chalcopyrite lithium indium telluride, (110) surface plane, 11.5 Å film; HSE06@PBE; calculated bandgap energy: 2.36 eV; vs experimental value: bulk LiInTe2 (tetragonal, I-42d): band gap 1.5 eV (direct)
PtOS (P3m1); LDA; calculated bandgap energy: 0.52 eV
GeSiO4 (P21); PBEsol0; calculated bandgap energy: 6.58 eV
HfTiO4 (I41/a); HSEsol; calculated bandgap energy: 4.88 eV; vs experimental value: HfTiO4 (orthorhombic, Pbcn): optical gap 3.42 eV (nanostructure, nanocrystalline sputtered film, allowed indirect transition, optical transmission)
ZnCdSSe (P3m1), (11-20) surface plane, 4.0 Å film; PBE0@PBE; calculated bandgap energy: 4.27 eV; vs experimental value: Cd0.5Zn0.5S0.5Se0.5 (wurtzite, P63mc): band gap 2.45 eV (film, 300 K, optical transmission)
layered hexagonal aluminum nitride, (0001) surface plane, 12.6 Å film; LDA; calculated bandgap energy: 3.30 eV; vs experimental value: bulk AlN (hexagonal): band gap 6.2 eV (300 K, direct)
Ge₂Bi₂Se₅ (Cm); HSE06; calculated bandgap energy: 0.77 eV
GaNi₂As (Pmn2₁); PBE; calculated bandgap energy: 0.00 eV
sodium orthovanadate (Na₃VO₄) (I-42m), (100) surface plane, 12.5 Å film; PBE; calculated bandgap energy: 2.32 eV
CsCl-type AgLi (Pm-3m), (110) surface plane, 8.9 Å film; PW91; calculated bandgap energy: 0.00 eV
In₂PAs, film with its surfaces parallel to the (11-20) planes, about 10 Å thick ({110} on the underlying cubic axes), with Sb for the outermost In; PBE; calculated bandgap energy: 0.00 eV
rutile TiO2 (P42/mnm); PBEsol; calculated bandgap energy: 1.89 eV; vs experimental value: band gap 3.05 eV (rutile, crystalline)
ZnHgSeTe (P3m1), (11-20) surface plane, 4.3 Å film; PBE+D3; calculated bandgap energy: 2.36 eV
MgTe (F-43m), (110) surface, 16.1 Å film; HSE06; calculated bandgap energy: 3.21 eV; vs experimental value: bulk MgTe (F-43m): band gap 3.6 eV
MoHfLi₂O₆ (C2); HSE06@PBE; calculated bandgap energy: 4.51 eV
rhombohedral tungsten disulfide, nanosheet, 3 layers; PBEsol; calculated bandgap energy: 1.10 eV; vs experimental value: WS2 (R3m): optical gap 1.95 eV (film, 1 layer, 295 K, micro-photoluminescence peak)
MoWO₆ (Pmn2₁); r²SCAN+rVV10; calculated bandgap energy: 1.65 eV
palladium monosilicide (PdSi) (P2₁3), (001) surface plane, 7.3 Å film; optB88-vdW; calculated bandgap energy: 0.00 eV; vs experimental value: bulk PdSi (B31, Pnma): band gap 0 eV (a metal, no gap)
Ni₂YSi₂ (I4/mmm), (100) surface plane, 3.9 Å film; r2SCAN; calculated bandgap energy: 0.00 eV
rhombohedral barium titanate; HSE06; calculated bandgap energy: 3.74 eV; vs experimental value: BaTiO3 (P4mm): band gap 3.3 eV (n-type)
W₂S₃Te (Pmn2₁), nanosheet, 1 layer; LDA; calculated bandgap energy: 1.61 eV
ZnCu, film with its surfaces parallel to the (110) planes, about 8 Å thick, with Ni for the outermost Cu; PBE; calculated bandgap energy: 0.00 eV
M'-yttrium tantalate; HSE06@PBE; calculated bandgap energy: 5.93 eV; vs experimental value: band gap 5.1 eV (powder, absorption edge and luminescence excitation)
SnS2 (I-42d), (110) surface, 8.7 Å film; PBE; calculated bandgap energy: 1.54 eV; vs experimental value: SnS2 (P-3m1): band gap 2.2 eV (n-type)
thortveitite-type magnesium pyroarsenate, (110) surface plane, 5.1 Å film; r²SCAN+rVV10; calculated bandgap energy: 4.07 eV
CdMgS₂ (P3m1); r2SCAN; calculated bandgap energy: 2.49 eV
ZnMgCl₄ (P2/m), nanosheet, 1 layer; HSE06; calculated bandgap energy: 6.15 eV
CdZn4Se5 (R3m); PBE; calculated bandgap energy: 0.76 eV; vs experimental value: Cd0.2Zn0.8Se (alloy, zincblende, F-43m): band gap 2.37 eV (film, 300 K, spectroscopic ellipsometry)
SnSi3 (R3m), (11-20) surface, 4.0 Å film, hydrogen-capped; HSE06@PBE; calculated bandgap energy: 2.72 eV
Ge₂SiN₄ (P2₁/m), (010) surface plane, 4.6 Å film; PBEsol; calculated bandgap energy: 0.46 eV
corundum-type In2O3 (R-3c); PBE0@PBE; calculated bandgap energy: 3.17 eV; vs experimental value: optical gap 3.7 eV (corundum (α))
TiSiC₂ (P3m1), (11-20) surface plane, 4.8 Å film; HSE06; calculated bandgap energy: 0.49 eV